We ran rev-vdW-DF2 on a sheet of 4H-PbI2 (P63mc) (2 layers) and found that its calculated energy band gap is 2.39 eV. Experimentally, PbI2 (P63mc) has an optical gap of 2.58 eV (nanostructure, 3 layers, 3 nm, 4 K, exciton photoluminescence peak wavelength).
We ran HSEsol on MgVO3 (Cmcm) (remark: doubtful) and found that its calculated maximum gap around the Fermi energy is 3.917 eV.
When a neutral Zn-on-Hg antisite (site 3 of 3) in HgZnS2 (Pm) (24-atom cell) is calculated with r²SCAN, the mean outward relaxation of the nearest neighbours around the defect is -0.166 angstrom and the maximum displacement of a host atom from its unrelaxed position is 0.255 angstrom.
We ran SevenNet-0 (machine-learned potential) on a neutral interstitial B atom in Zn$_{10}$Cu$_2$Sc (P-1, No. 2) (26-atom host supercell, chemical potentials taken from the elemental phases) and found that its E$_f$ is 1.60 eV.
When a neutral B interstitial in La2AgSi2 (P4/mbm) (30-atom cell, from the pure elements) is calculated with r²SCAN, the E$_f$ is 0.58 eV.
When Zr$_2$S (P-3m1, No. 164) is calculated with r2SCAN+SOC, the calculated energy band gap is 0.00 eV.
When Ni$_3$PdFe (P-1, No. 2) is calculated with r²SCAN, the average DOS within approximately ±0.4 eV of the Fermi level is 0.787 states/eV per atom, the spin polarisation near the Fermi level is -63.63 % and the maximum spin magnetic moment on a single atom is 3.167 Bohr magnetons.
When an As-for-Si substitution (next to 2 Si and 6 Zr) in ZrSi$_2$ (C2/c, No. 15) (1 in every 20 substituted) is calculated with r²SCAN, the a is 3.697 angstrom, the lattice constant b is 14.91 angstrom, the unit-cell parameter c is 3.664 angstrom, the average of the 8 shortest interatomic distances from the doping site is 2.744 angstrom and the relative change in mean atomic volume is 0.508 %.
When FeZn$_{11}$Hg$_6$Se$_{18}$ (P31m, No. 157) is calculated with r²SCAN, the a is 7.100 angstrom and the unit-cell parameter c is 20.54 angstrom.
When a neutral Ti-site vacancy (site 3 of 3) in Ti$_3$ZrC$_3$N (R3m, No. 160) (supercell of 32 atoms) is calculated with TASK, the average DOS within approximately ±0.4 eV of the Fermi level is 0.170 states/eV per atom.
When a (100) slab of In$_2$CdGeAs$_4$ (I-42m, No. 121) (slab thickness = 6.0 Å) is calculated with r²SCAN, the valence band maximum below the vacuum level is 5.15 eV.
We ran r²SCAN on a (110) slab of CuWTi$_2$ (P4/mmm, No. 123) (slab thickness = 4.5 Å) and found that its E$_{vac}$ − E$_F$ is 4.21 eV.